Computed values

TiMoS5 (Pmn21) (at 3 GPa) was studied in GFN1-xTB (tight binding), where its density of states N(E) averaged over approximately EF ± 0.4 eV equals 0.754 states/eV per atom. A sheet of ZrSe2 (on the lattice of ZrS2) was studied in optB88-vdW, where its ionisation energy equals 5.50 eV. Within LDA (VWN), Bi1 I1 (Pm-3m) is found to have a calculated E_gap of 0.00 eV. As measured, Bi1 I1 (C2/m) has a band gap of 0.14 eV (ARPES on cleaved). Within SevenNet-l3i5 (machine-learned potential), PdPtCo2O4 (C2/m) (-1% biaxial strain in the (010) plane) is found to have a cell volume per atom of 10.8 A^3/atom. ordered Cd0.5Hg0.5S0.2Se0.8 (Cm) was studied in Stillinger-Weber (force field), where its lowest optical phonon frequency at Γ (imaginary shown as negative) equals 32.58 cm^-1. HfNiSi2 (Pmma) was studied in PET-OMat-S (machine-learned potential) (remark: without LO-TO splitting), where its maximum zone-center phonon frequency (no LO-TO splitting) equals 405 cm^-1. Zr2AlN MAX phase was studied in PET-OMat-S (machine-learned potential), where its compression modulus equals 127 GPa. Within PBE, C2 Ti1 V1 (P4/mmm) is found to have a ρλ figure of merit for basal-plane transport of 10.31 10⁻¹⁶ Ω m² and an out-of-plane (c-axis) ρλ product of 8.043 10⁻¹⁶ Ω m². Al2 As3 In4 N3 (P3m1) was studied in BLYP (remark: doubtful: it includes the strain energy of another functional's geometry), where its ΔEf equals -0.10 eV per atom. defect chalcopyrite HgGa2S4 (I-4) was studied in PET-OMat-S (machine-learned potential), where its ΔEf equals -0.55 eV per atom. Within PET-OMat-S (machine-learned potential), LiMgPdSn-type CrFeCoGa is found to have a polycrystalline shear modulus in the Voigt-Reuss-Hill approximation of 33.25 GPa, a Young's modulus (Voigt–Reuss–Hill average) of 91.62 GPa, a stiffness matrix element C11 of 126.2 GPa, a stiffness matrix element C12 of 124.0 GPa, a stiffness matrix element C44 of 105.7 GPa and a Hill-averaged Poisson ratio of 0.378. Within GFN1-xTB (tight binding), C4 Sc1 Ti3 (Cmmm) (-3% biaxial strain in the (010) plane) is found to have a cell volume per atom of 9.6 A^3/atom. Fe4 N1 (Pm-3m) was studied in PBEsol (remark: doubtful), where its cell volume per atom equals 10.1 A^3/atom. When Fe4 N1 (P-43m) is measured, the volume is 10.89 Å³/atom (diffraction). Within r²SCAN, C1 Si1 (Pmm2) (+2.4% biaxial strain in the (010) plane) is found to have a lattice parameter a of 2.965 Å, a lattice parameter b of 6.638 Å, a c-axis lattice parameter of 4.464 Å, a density of 3.031 g/cc, a mean nearest-neighbor separation of 1.836 Å and a minimum first-shell distance around C of 1.608 Å. Experimentally, unstrained C1 Si1 (phase not stated) has a density of 3160 kg/m³ (293 K, high purity). H2 Na2 O1 Te1 (Pm) was studied in HSE06@PBE, where its calculated minimum vertical band gap equals 2.658 eV. PbZn4S5 (R3m) was studied in PBE, where its CBM effective mass equals 0.97 mₑ. A 2D sheet of In1 Te1 was studied in r²SCAN, where its mean in-plane stiffness (2D Young's modulus) equals 20.27 N/m. Co1 Nb2 Ni1 Si2 (R-3m) was studied in MACE-MPA-0 (machine-learned potential), where its ΔEf equals -0.14 eV per atom. Fe2 Ir1 Ni5 (I4/mmm) (at 16 GPa) was studied in optB88-vdW, where its density of states N(E) averaged over approximately EF ± 0.2 eV equals 0.918 states/eV per atom, its spin polarization near the Fermi level equals -31.79 % and its maximum spin magnetic moment on a single atom equals 2.782 μ_B. Within PET-OMat-S (machine-learned potential), Au2 Cu2 In3 Sn1 (Pmm2) (+2% biaxial strain in the (010) plane, other dimensions held) is found to have an E(ε) − E(0) of 7.087 meV per atom and a mean biaxial stress (tension positive) of 2.612 GPa. Si4 Ta3 Zr1 (Pmm2) (at 6 GPa) was studied in PBE, where its density of states N(E) averaged over approximately EF ± 0.2 eV equals 0.413 states/eV per atom. Within WC, Hg1 Pb1 Te2 (R-3m) is found to have a density of states N(E) averaged over approximately EF ± 0.2 eV of 0.355 states/eV per atom and an average vF of 6.444 10⁵ m/s. Within PBEsol, AlN (Fm-3m) is found to have a cell volume per atom of 8.3 A^3/atom. When AlN (P63mc) is measured, the volume is 10.43 Å³/atom (diffraction). zinc-blende CdTe (F-43m) was studied in r²SCAN (remark: without LO-TO splitting), where its maximum zone-center phonon frequency (no LO-TO splitting) equals 137 cm^-1. As measured, it has a highest zone-centre phonon of 141 cm⁻¹ (Raman scattering).